Q: What does GGA-PBE give for HgCd2Zn2S5 (space group R3m) (+2% biaxial strain in the (0001) plane)?
A: The average volume per atom is 24.4 A^3/atom.

Q: What does GGA-PBEsol give for Co6AgNi (space group No. 187)?
A: The average volume per atom is 11.2 A^3/atom.

Q: What does r2SCAN meta-GGA give for SrCaC2O6 (space group No. 26) ((001)-plane biaxial strain: +2.25%)?
A: The average volume per atom is 12.6 A^3/atom.
When unstrained SrCaC2O6 (Pmc21) is measured, the volume is 12.24 Å³/atom (diffraction).

Task: estimate the PET-OMat-S (machine-learned potential) result for monoclinic WO3 (space group No. 14) ((001)-plane biaxial strain: -1%) (remark: doubtful).
Answer: average volume per atom 14.1 A^3/atom
Experiment gives unstrained WO3 (P21/c) a volume of 13.24 Å³/atom (diffraction).

Task: estimate the DFT-LDA result for omeiite (OsAs2) (space group No. 58) ((010)-plane biaxial strain: +1%).
Answer: average volume per atom 17.1 A^3/atom
Measurements on unstrained OsAs2 (Pnnm) find a volume of 16.66 Å³/atom (298 K, diffraction).

Task: estimate the MACE-MPA-0 (machine-learned potential) result for ThB6 (space group No. 221).
Answer: average volume per atom 9.9 A^3/atom
In the lab, ThB6 (Pm-3m) shows a volume of 9.94 Å³/atom (diffraction).

Q: What does PBE+D3(BJ) give for WMoSe4 (space group No. 187) ((0001)-plane biaxial strain: -0.8%)?
A: The average volume per atom is 19.6 A^3/atom.

Q: What does GGA-PBEsol give for CaTl2Si2 (space group P4mm)?
A: The average volume per atom is 28.4 A^3/atom.

Q: What does rev-vdW-DF2 give for WSeTe (space group No. 187) (P-6m2 ordered phase, 0% dissimilar pairs)?
A: The average volume per atom is 22.9 A^3/atom.

Q: What does r2SCAN+rVV10 give for Sn3PtSe8 (space group No. 164) ((0001)-plane biaxial strain: +0.8%)?
A: The average volume per atom is 25.2 A^3/atom.

Task: estimate the GFN1-xTB (tight binding) result for InGa2AlAs4 (space group No. 160).
Answer: average volume per atom 23.7 A^3/atom

Task: estimate the GGA-PBEsol result for orthorhombic tridymite (SiO2) (space group No. 20) (uniaxially strained by -1.5% along [010]).
Answer: average volume per atom 15.3 A^3/atom
In the lab, unstrained SiO2 (C2221) shows a volume of 15.08 Å³/atom (diffraction).

Q: What does GGA-PBE give for antifluorite Li2Se?
A: The average volume per atom is 18.1 A^3/atom.
When it is measured, the volume is 18.05 Å³/atom (diffraction).

Q: What does PET-OMat-S (machine-learned potential) give for MnFePtNi9 (space group No. 38)?
A: The average volume per atom is 11.5 A^3/atom.

Task: estimate the r2SCAN meta-GGA result for CdZnSSe (space group No. 25) ((100)-plane biaxial strain: +1.5%).
Answer: average volume per atom 24.3 A^3/atom

Q: What does EAM (force field) give for Au5Ag (space group No. 10) ((001)-plane biaxial strain: -1.2%)?
A: The average volume per atom is 16.7 A^3/atom.

Q: What does non-SCC DFTB (tight binding) give for C (space group P43212)?
A: The average volume per atom is 5.7 A^3/atom.
Experiment gives C (Fd-3m) a volume of 5.67 Å³/atom (313 K, diffraction).

Q: What does GGA-PBE give for BaHfGe2Cl (space group No. 9)?
A: The average volume per atom is 27.5 A^3/atom.

Task: estimate the PET-MAD-S 1.6 (machine-learned potential) result for TiMoN (space group No. 109) (uniaxially strained by +2.4% along [100]).
Answer: average volume per atom 12.2 A^3/atom

Task: estimate the rigid-ion Morse (force field) result for MgZnO2 (space group No. 156) ((0001)-plane biaxial strain: -1.5%).
Answer: average volume per atom 11.7 A^3/atom

Task: estimate the PET-OMat-S (machine-learned potential) result for Rb4ZrSe4 (space group No. 215) ((110)-plane biaxial strain: -2%).
Answer: average volume per atom 38.5 A^3/atom

Task: estimate the GGA-PBEsol result for L12 Ni3Au.
Answer: average volume per atom 12.0 A^3/atom

Task: estimate the rev-vdW-DF2 result for MoSe2 (space group P21/m).
Answer: average volume per atom 21.0 A^3/atom

Q: What does GGA-PBE give for NaCuO (space group I4/mmm) (-1.5% uniaxial strain along [100])?
A: The average volume per atom is 15.6 A^3/atom.
As measured, unstrained NaCuO (I4/mmm) has a volume of 15.27 Å³/atom (diffraction).